With EAM (force field), we obtain for Ni₄Ag₅ (space group I4/mmm) an atomic volume of 14.9 Å^3/atom.
With r2SCAN, we obtain for the (1 1 0) Ti₃Ta₂Ru₄Co surface (space group P4mm) (thickness t = 4.3 Å) a mean nearest-neighbour distance of 2.497 angstrom, a separation of the film's two opposite outermost atomic planes of 2.228 angstrom and a smallest interatomic separation of 2.345 angstrom.
With PBEsol, we obtain for niobium on the neptunium site in NpAl₃ (space group Pm-3m) (site fraction 1/8) (remark: not the ground state) an a of 4.177 angstrom, a mean distance between the dopant and its 12 nearest neighbours of 2.904 angstrom and a relative variation of the volume per atom of -2.476 %.
With r2SCAN+rVV10, we obtain for gold on the vanadium site in MgVO₃ (space group Cmcm) (16.7% Au substitution) a net spin magnetization integrated over the cell of 2 μ_B and a largest atomic spin magnetic moment of 0.753 μ_B.
With TM, we obtain for nickel on the iridium site (site 4 of 5) in MoFe₃Ir₁₂ (space group P4/mmm) (8.33% Ni substitution) (remark: not the ground state) a N(E) within ~0.4 eV of E_F of 0.973 states/eV per atom, a spin polarisation in the vicinity of the Fermi level of 16.61 %, a net spin magnetization integrated over the cell of 10.7 μ_B and a largest atomic spin magnetic moment of 2.924 μ_B.
With r2SCAN+SOC, we obtain for TaNb₂Ru₅ (space group Pbam) a N(E) within ~0.4 eV of E_F of 0.503 states/eV per atom.
With PBEsol, we obtain for CsRbBr₂F₂ (space group Cmcm) an atomic volume of 28.2 Å^3/atom.
Calculations on Sc₂Pd₂Sn (space group R-3m) with MACE-MPA-0 (machine-learned potential) yield a frequency of the lowest Γ-point optical mode (negative values denote imaginary frequencies) of 65.79 cm⁻¹.
Calculations on a neutral palladium vacancy (next to 2 Mg, 2 Mo and 8 Pd) in MgMoPd₆ (space group P4/mmm) (simulation box of 32 atoms) with HISS yield a N(E) within ~0.4 eV of E_F of 0.273 states/eV per atom.
With r2SCAN, we obtain for the (100) surface of Ba2SrAg (space group Pnma) (8.5 Å film) a surface energy of 0.43 J m-2.
With PBEsol, we obtain for MgY2Sc (space group P4mm) an atomic volume of 26.9 Å^3/atom.
Calculations on a neutral sulfur vacancy (site 3 of 3) in TiSn₃S₆Se₂ (space group P-3m1) (simulation box of 36 atoms) with rVV10 (remark: doubtful: the moment doesn't fit the electron count, so bands are partly filled on this k-mesh) yield a calculated width of the largest electronic gap close to E_F of 0.303 eV and a calculated E_LUMO − E_HOMO of 0.000 eV.
With r2SCAN, we obtain for the (010) surface of CoAsS (space group Pmn21) (13.6 Å film) a surface energy of 1.87 J m-2.
With PET-OMAD-S (machine-learned potential), we obtain for the (11-20) WAlN₂ surface (space group P3m1) (thickness t = 7.5 Å) a surface energy of 1.77 J m-2.
With PBEsol, we obtain for chalcopyrite MgSiAs₂ a shear modulus (VRH average) of 27.00 GPa, an isotropic Young's modulus in the Voigt–Reuss–Hill (VRH) scheme of 70.82 GPa, a single-crystal elastic constant C11 of 99.44 GPa, a single-crystal elastic constant C12 of 45.91 GPa, a single-crystal elastic constant C13 of 53.22 GPa and a single-crystal elastic constant C33 of 67.99 GPa.
With HSE06, we obtain for tin on the magnesium site (site 2 of 2) in β-MgMoO₄ (site fraction 1/8) a calculated width of the largest electronic gap close to E_F of 3.459 eV and a calculated E_LUMO − E_HOMO of 3.459 eV. As measured, MgMoO4 (C2/m) has an optical gap of 4.97 eV (the energy at which the edge's Urbach tails converge, from 100 to 500 K, by optical absorption, on a single crystal).